C40 CrSi2, -3.6% strain applied along the [0001] axis
functional: PET-OMAD-S+D3(BJ) (machine-learned potential)
directionally averaged lattice thermal conductivity κL at 300 K: 30.49 W m-1 K-1
κph(300 K) perpendicular to the c axis: 27.38 W m-1 K-1
lattice thermal conductivity parallel to c (300 K): 36.70 W m-1 K-1
isotropic average of the lattice thermal conductivity tensor at 300 K in the absence of isotopic disorder: 31.76 W m-1 K-1
lab value: unstrained CrSi2 (P6222): thermal conductivity 6 W/(m K) (ceramic, 298 K, pressed and sintered), thermal conductivity 10.5 W/(m K) (single crystal, in the basal plane, 300 K, less the electrons' part), thermal conductivity 14.5 W/(m K) (single crystal, along c, 300 K, less the electrons' part)

TiSi3C4 in Amm2
functional: GFN1-xTB (tight binding)
bulk modulus B0: 183 GPa

cubic ScAgCuSn in No. 216
functional: r2SCAN+rVV10
atomic volume: 17.6 Å3/atom

orthorhombic SrO2 in No. 63, +1% (001) biaxial strain
functional: DFT-r2SCAN
strain energy: 1.433 meV/atom
avg. in-plane stress (+ = tension): 1.270 GPa

orthorhombic Mg4Sc4ZnNi in No. 65
functional: SevenNet-l3i5 (machine-learned potential)
remark: doubtful: it relaxed to a cell whose proportions differ from the given one's by over 8%
bulk modulus B0: 50 GPa

3R-TaS2, -1% strain applied along the [0001] axis
functional: DFT (LDA)
DOS within ~0.2 eV of EF: 0.762 states/eV per atom
mean Fermi speed: 2.828 10⁵ m/s
strain energy: 0.376 meV/atom
axial stress under uniaxial loading (tensile positive): -0.566 GPa

tetragonal GaAsO4 in No. 141
functional: DFT-PBEsol
lowest optical phonon frequency at Γ (imaginary shown as negative): 38.91 1/cm
mean high-frequency relative permittivity: 4.490
orientationally averaged refractive index in the long-wavelength limit: 2.119

BaRuF6 in R-3m
functional: DFT-r2SCAN
remark: doubtful
directional harmonic mean hole mass ⟨1/mh*⟩⁻¹: 7.525 m₀

TaCo2Ga in Fm-3m
functional: PET-OMat-S (machine-learned potential)
remark: without LO-TO splitting
maximum zone-center phonon frequency (no LO-TO splitting): 207 1/cm

rhombohedral KAlSe2 in No. 166
functional: DFT-PBEsol
lowest optical phonon frequency at Γ (imaginary shown as negative): 100.0 1/cm
mean high-frequency relative permittivity: 6.094
directionally averaged lattice thermal conductivity κL at 300 K: 3.366 W m-1 K-1
κph(300 K) perpendicular to the c axis: 3.719 W m-1 K-1
lattice thermal conductivity parallel to c (300 K): 2.660 W m-1 K-1
isotropic average of the lattice thermal conductivity tensor at 300 K in the absence of isotopic disorder: 3.422 W m-1 K-1

monoclinic Ir2CuZn in No. 12
functional: PBEsol+SOC
DOS within ~0.2 eV of EF: 0.719 states/eV per atom

CdHOBr in P63mc
functional: DFT-r2SCAN
remark: without LO-TO splitting
maximum zone-center phonon frequency (no LO-TO splitting): 3713 1/cm

2H-WS2, +1% strain applied along the [1-100] axis
functional: PBEsol on HSE06 bands + spin-orbit coupling
one-third of the trace of the electron mobility tensor at 300 K: 118.8 cm² V⁻¹ s⁻¹
electron mobility parallel to the applied stress at 300 K: 135.7 cm² V⁻¹ s⁻¹
average μe perpendicular to the stress direction at T = 300 K: 110.3 cm² V⁻¹ s⁻¹
hole mobility at 300 K averaged over x, y and z: 996.3 cm² V⁻¹ s⁻¹
μh along the stress axis at 300 K: 1252 cm² V⁻¹ s⁻¹
300 K mobility of holes averaged over directions perpendicular to the stress: 868.5 cm² V⁻¹ s⁻¹

SiC in P42/mnm, +0.8% biaxial strain in the (001) plane
functional: WC
strain energy: 1.596 meV/atom
avg. in-plane stress (+ = tension): 3.644 GPa

TiS in I41md
functional: DFT-PBEsol
lattice constant a: 3.195 angstrom
unit cell dimension c: 11.19 angstrom
ρ_calc: 4.647 g/cm³
mean nearest-neighbour distance: 2.447 angstrom
lab value: TiS (hexagonal, P63/mmc): density 4.46 g/cm³ (theoretical density)

orthorhombic Co2N in No. 58, +1.6% (001) biaxial strain
functional: DFT (LDA)
DOS within ~0.2 eV of EF: 0.857 states/eV per atom
strain energy: 5.375 meV/atom
avg. in-plane stress (+ = tension): 6.379 GPa